Formula; Space group; Method; Remark; Result; experiment
AlGa2N3; P3m1; HSE06; -; calculated smallest direct gap 3.05 eV; AlGa2N3 (alloy, P63mc): band gap 4.09 eV (film, photoluminescence peak)
ordered Ba2.5Sr0.5TeO6; I41/a; HSE06; -; calculated smallest direct gap 5.22 eV; -
NbAl3Li4O8; P63/mmc; r2SCAN; -; calculated smallest direct gap 2.46 eV; -
Mg2Si5N8; Cc; HSE06; -; calculated smallest direct gap 4.78 eV; -
PrCa2As2Br; P-3m1; HSE06; 4f levels left out; calculated smallest direct gap 1.47 eV; -
Ba3Sr2Ge2N6; C2/c; HSE06; -; "calculated smallest direct gap 2.53 eV; density ρ 5.49 g cm⁻³; E_hull (compound itself excluded from the hull) -14 meV atom⁻¹"; -
LiAlGe2Si5As2; P3m1; HSE06; -; calculated smallest direct gap 0.30 eV; -
MoLiOBr2F3; P-1; HSE06; -; calculated smallest direct gap 2.17 eV; -
ordered Ge0.3125Si0.6875; P1; HSE06; -; calculated smallest direct gap 1.41 eV; -
AuAlO2; R-3m; HSE06; -; calculated smallest direct gap 2.71 eV; -
BaAgAlAs2; Cccm; HSE06; -; "calculated smallest direct gap 0.98 eV; density ρ 5.78 g cm⁻³; E_hull (compound itself excluded from the hull) 0 meV atom⁻¹"; -
Ti2Nb3Co4CuGe5; I-4m2; HSE06; -; calculated smallest direct gap 1.08 eV; -
Pr2OCl3; C2/m; HSE06; 4f levels left out; calculated smallest direct gap 1.68 eV; -
lanthanum dititanate; P21; HSE06; -; calculated smallest direct gap 4.50 eV; optical gap 4.0 eV
Mg2ZnV2O8; I-4; HSE06; -; "calculated smallest direct gap 4.89 eV; density ρ 3.84 g cm⁻³; E_hull (compound itself excluded from the hull) 23 meV atom⁻¹"; -
cesium dibromochloride; P63/mmc; HSE06+D3; -; "calculated smallest direct gap 2.52 eV; calculated band gap with SOC 2.48 eV; density ρ 4.25 g cm⁻³; E_hull (compound itself excluded from the hull) 83 meV atom⁻¹"; -
K2CdZnP2; Pmm2; HSE06; -; calculated smallest direct gap 1.28 eV; -
Al4Ga3TlI16; P1; HSE06; -; calculated smallest direct gap 4.02 eV; -
Pt2MgBaO6; C2221; HSE06; -; calculated smallest direct gap 4.06 eV; -
Be4PoTe3; R3m; r2SCAN+rVV10; -; calculated smallest direct gap 3.01 eV; -
phosphorus trifluoride; R-3; HSE06+D3; -; "calculated smallest direct gap 7.10 eV; density ρ 1.95 g cm⁻³; E_hull (compound itself excluded from the hull) 35 meV atom⁻¹"; -
half-Heusler CoZrSb; -; HSE06; -; calculated smallest direct gap 2.53 eV; -
InBa3P3; Pnma; HSE06; -; calculated smallest direct gap 1.23 eV; -
Cs5GeSb2As; Pnma; HSE06; -; "calculated smallest direct gap 1.21 eV; density ρ 4.37 g cm⁻³; E_hull (compound itself excluded from the hull) 1 meV atom⁻¹"; -
BNH; Cm; r2SCAN+D4; -; calculated smallest direct gap 4.36 eV; -
ordered Ga2Te1.75Se1.25; P1; HSE06; -; calculated smallest direct gap 1.48 eV; -
Si2As2O7; C2; r2SCAN; -; calculated smallest direct gap 5.44 eV; -
NaCa2Br5; Cmcm; HSE06; -; "calculated smallest direct gap 5.51 eV; calculated band gap with SOC 5.44 eV; density ρ 2.87 g cm⁻³; E_hull (compound itself excluded from the hull) 31 meV atom⁻¹"; -
InSiAsO6; P-31c; HSE06; -; "calculated smallest direct gap 4.98 eV; calculated band gap with SOC 4.77 eV; density ρ 5.85 g cm⁻³; E_hull (compound itself excluded from the hull) 35 meV atom⁻¹"; -
HfPt2O6; Pmn21; HSE06; -; calculated smallest direct gap 2.34 eV; -
Ga3Zn4B3O13; P-43n; HSE06; -; calculated smallest direct gap 4.45 eV; -
W2Ta2Ba3K2O15; P-3m1; HSE06; -; calculated smallest direct gap 4.19 eV; -